crystal	symmetry	case	theory	remark	formation energy per atom [eV/atom]	experiment
MgGeFe4O8	F-43m	spins ferromagnetic	DFT-PBEsol	-	-1.45	-
NaCuO	P4/mmm	-	WC	-	-0.93	-
Co2 Ni1 Ru1 Si8	P4/mmm	-	DFT-PBEsol	-	-0.50	-
Cu1 Ga8 Lu2	P4/mmm	-	r2SCAN+SOC	doubtful: it includes the strain energy of another functional's geometry	-0.38	-
AgZnH2	P4/mmm	-	DFT (LDA)	doubtful: it includes the strain energy of another functional's geometry	0.45	-
Ge1 Se2 Zn1	R3̄m	-	DFT-PBEsol	-	-0.32	-
Fe3TlO4	I4/m	-	PBE+U	-	-1.27	-
Ag1 H1 O6 V2	R3	-	DFT (r2SCAN)	doubtful: it includes the strain energy of another functional's geometry	-1.77	-
In1 N7 Sc6	R3̄m	-	PET-MAD-S 1.6 (machine-learned potential)	-	-1.90	-
δ-niobium nitride	-	-	DFT-PBEsol	-	-1.41	NbN (hexagonal): formation enthalpy -56.8 kcal/mol
Ga8Se5S3	Pm	-	r2SCAN+rVV10	doubtful: it includes the strain energy of another functional's geometry	-0.73	-
Gd3YFe4O12	Pm	-	PBE+U	-	-2.85	-
Se2 Te2 V1 W1	P6̄m2	-	DFT-PBE	doubtful: it includes the strain energy of another functional's geometry	-0.39	-
C5 Hf1 Si4	I4̄	-	PET-MAD-S 1.6 (machine-learned potential)	-	-0.25	-
La5 Pb3	P6₃/mcm	-	DFT-PBE	-	-0.57	formation enthalpy -577 kJ/mol (300 K, direct isoperibol calorimetry)
F6 Ni1 W1	R3̄	-	DFT-PBE	doubtful	-2.04	-